Calculated properties

| Compound | Symmetry | Theory | Cell volume per atom [Å³/atom] | observed |
|---|---|---|---|---|
| InGa2Al2As5 | R3m | PET-OMAD-S (machine-learned potential) | 23.9 | - |
| Zr | Fm-3m | GGA-PBE | 23.2 | Zr (Im-3m): volume = 23.72 Å³/atom (diffraction) |
| 3R-MoSe2 | - | DFT-LDA | 19.6 | - |
| TiNbSi4 | Amm2 | GGA-PBEsol | 14.3 | - |
| ZrO2 | P42/nmc | MACE-MPA-0 (machine-learned potential) | 11.8 | volume = 11.16 Å³/atom (diffraction) |
| ZrTa2Si9C12 | P31m | GGA-PBEsol | 11.5 | - |
| MgCd2HgSe4 | Pmm2 | DFT-LDA | 27.2 | - |
| 2H-WSe2 | P63/mmc | rev-vdW-DF2 | 20.6 | volume = 20.15 Å³/atom (diffraction) |
| CoNi2 | P-3m1 | DFT-LDA | 10.0 | - |
| Mg8As4Br3Cl | R-3m | GGA-PBE | 23.0 | - |
| HfMoO5 | Pm | DFT-LDA | 13.0 | - |
| Zr2HO3 | Pn-3m | GGA-PBE | 11.0 | - |
| CaBiS2F | P4/nmm | PBE+D3(BJ) | 21.2 | - |
| CsAuO | Cmcm | GGA-PBEsol | 29.7 | CsAuO (I4/mmm): volume = 26.54 Å³/atom (diffraction) |
| Sn4S2TeSe5 | Pm | PBE+D3(BJ) | 25.6 | - |
| Zr2Ti2GaAl3 | P2/m | GGA-PBE | 17.8 | - |